Computed values

| compound | space group | system | functional | result | measured |
|---|---|---|---|---|---|
| alpha-titanium aluminum carbide 312 | - | - | revPBE | isotropic shear modulus 124 GPa; Young's modulus (isotropic average) 293 GPa; Poisson's ratio (polycrystalline average) 0.180; c11 344 GPa; c12 73.0 GPa; c13 64.4 GPa | shear modulus = 124 GPa, Young's modulus = 297.5 GPa (295 K, pulse-echo ultrasound), Poisson's ratio = 0.2 (295 K, pulse-echo ultrasound) |
| rhombohedral lanthanum aluminate | - | - | BLYP | bulk modulus K 171 GPa | bulk modulus = 190 GPa |
| celestine (SrSO4) | Pnma | on the r2SCAN structure | r²SCAN with independent particles and HSE06's gap, at 589 nm | RI 1.66; n_max − n_min 0.0204 | refractive index = 1.622 (celestine), size of the birefringence = 0.009 (celestine, at 589 nm, gamma minus alpha) |
| CePO4 | P21/c | - | r²SCAN+rVV10 | c33 202 GPa; c44 52.8 GPa; c66 47.4 GPa | - |